Calculated properties

- ordered Ge$_{0.2}$Si$_{0.8}$ (R3m), neutral Si antisite on the Ge site (Si$_{Ge}$) (site 2 of 2), supercell size: 40 atoms, chemical potential limit: Si-rich: PET-OMat-S (machine-learned potential) defect formation energy 0.0 eV
- orthorhombic GeS (Pnma), atomically thin sheet, 4-layer slab: DFT (LDA) ionization potential 5.1 eV [experiment: GeS (orthorhombic (GeS-type, Pnma)): ionisation energy 5.7 eV (photoemission)]
- NaNCO (R3m), (11-20) slab, 6.9 Å thick layer: LAK (remark: doubtful: it includes the strain energy of another functional's geometry) surface energy 0.3 J/m²
- AgInSe2 (P4/nmm), (100) surface, 5.9 Å film: DFT (r2SCAN) theoretical band gap 0.0 eV [experiment: bulk AgInSe2 (chalcopyrite, I-42d): band gap 1.24 eV]